Calculated properties

Formula, Symmetry, Case, observed, Functional, Remark, Result
BaAl2O4, P6322, -, -, DFT-r2SCAN, without LO-TO splitting, highest Γ-point phonon frequency 970 cm⁻¹
BiInSb2S6, No. 8, 4 GPa, -, RS-DDH+SOC, -, calculated direct band gap 0.907 eV
WGe5C6, No. 21, same cell size and shape as WSi5C6, -, PET-OMat-S (machine-learned potential), without LO-TO splitting, highest Γ-point phonon frequency 840 cm⁻¹
BaSr3Mg2Sb4, No. 8, -, -, MACE-MPA-0 (machine-learned potential), -, mean atomic volume 35.5 A^3/atom
Cu2As, Fm-3m, -, Cu2As (P4/nmm): volume 14.21 Å³/atom (diffraction), r2SCAN+SOC, -, mean atomic volume 15.1 A^3/atom
gallium monochloride (GaCl), No. 12, under +3.6% shear between [100] and [010], -, r2SCAN+D3(BJ), without LO-TO splitting, highest Γ-point phonon frequency 321 cm⁻¹
Al4NAs3, No. 38, +1% biaxial strain parallel to (001), -, DFT-r2SCAN, -, largest N–ligand distance in the first coordination shell 2.195 Å; out-of-plane strain normal to (001) -1.104 %
Ta2TiCo9, No. 164, -, -, DFT-HSE06, -, mean atomic volume 11.4 A^3/atom
CaLaAuCu, No. 216, -, -, PET-OMAD-S (machine-learned potential), -, longitudinal wave velocity of the polycrystalline aggregate 3.364 km/s; polycrystalline shear wave velocity 1.682 km/s; θD from the mean sound velocity 196.0 K
LiZrPdGa, No. 216, -, -, PBE0, -, calculated band gap 1.75 eV
ZnPbF6, No. 148, "ε = +3% along [1-100], all other strain components zero", -, DFT-HSE06, -, calculated direct band gap 4.104 eV; E(ε) − E(0) 1.618 meV per atom; longitudinal stress in uniaxial tension (+) or compression (−) 1.164 GPa
CdAu2Sn, No. 225, -, -, r2SCAN+rVV10, -, mean atomic volume 20.0 A^3/atom
BeCdGe2As4, No. 82, uniaxially strained by -1% along [001], -, DFT-HSE06, -, mean atomic volume 22.3 A^3/atom
Li6InSn, No. 187, -, -, r2SCAN+D3(BJ), -, N(E) within ~0.2 eV of EF 0.375 states/eV per atom
B3 magnesium selenide, -, +3% biaxial strain parallel to (110), -, PBEsol on HSE06 bands + SOC, -, "electron mobility averaged over all directions at 300 K 292.8 cm²/(V s); electron mobility (strain-plane average, 300 K) 300.8 cm²/(V s); electron drift mobility at 300 K, perpendicular to the strain plane 276.7 cm²/(V s); p-type carrier mobility at 300 K (orientational average) 25.67 cm²/(V s); hole mobility at 300 K averaged over directions in the strained plane 11.36 cm²/(V s); μh (300 K, perpendicular to the strained plane) 54.28 cm²/(V s)"
HfNbInC, No. 164, -, -, r2SCAN+SOC, -, mean atomic volume 16.6 A^3/atom
CaMgPH, No. 166, -1% biaxial strain parallel to (11-20), -, DFT-PBEsol, without LO-TO splitting, highest Γ-point phonon frequency 1132 cm⁻¹
Pb6SSeTe4, No. 156, -, -, rVV10, -, elastic stiffness c33 62.68 GPa; elastic stiffness c44 39.79 GPa; Poisson's ratio (Voigt–Reuss–Hill average) 0.261; mh* (harmonic average over directions) 0.152 m_e
rhombohedral BiAlO3, No. 161, -, -, DFT-r2SCAN, without LO-TO splitting, highest Γ-point phonon frequency 743 cm⁻¹
Ti3Co2Ir3, No. 189, uniaxially strained by -3.6% along [0001], -, DFT-r2SCAN, -, mean atomic volume 13.4 A^3/atom
Sn2PbSiO8, No. 44, -, -, PBE0, -, calculated band gap 2.91 eV
CsLuSe2, No. 164, -, -, SCAN, -, calculated band gap 2.27 eV
PtNiCuAl3, No. 156, -, -, EAM (force field), -, mean atomic volume 13.7 A^3/atom
AgAsO2, No. 11, -, -, DFT-r2SCAN, doubtful: it relaxed to a cell whose proportions differ from the given one's by over 8%, effective mass of electrons 0.52 m_e
NaMgAs, No. 187, -, NaMgAs (P4/nmm): volume 23.18 Å³/atom (diffraction), DFT (LDA), -, mean atomic volume 24.4 A^3/atom
Sn4AsSbBr2, No. 10, -, -, DFT-PBEsol, -, wavenumber of the lowest-lying optical phonon at the Brillouin zone centre (negative if imaginary) 32.63 cm⁻¹
Y2GeC, No. 166, same cell size and shape as Y2SnC, -, LDA (VWN), -, N(E) within ~0.2 eV of EF 0.316 states/eV per atom; Fermi velocity averaged over the Fermi surface 5.591 10⁵ m/s
NaNbS3, No. 148, -, -, SevenNet-0+D3(BJ) (machine-learned potential), without LO-TO splitting, highest Γ-point phonon frequency 410 cm⁻¹
In3Al2P3As2, No. 44, -, -, MACE-MPA-0 (machine-learned potential), without LO-TO splitting, highest Γ-point phonon frequency 390 cm⁻¹
half-Heusler ScPtSb, -, -2% biaxial strain parallel to (110), -, SCAN+rVV10, -, E(ε) − E(0) 14.29 meV per atom; mean in-plane stress (negative in compression) -5.499 GPa
NaBeSb, No. 187, -, -, RPA@r2SCAN, -, enthalpy of formation -0.31 eV/atom
Ti2MoAlC2, No. 156, -, -, HSE03, -, N(E) within ~0.4 eV of EF 0.309 states/eV per atom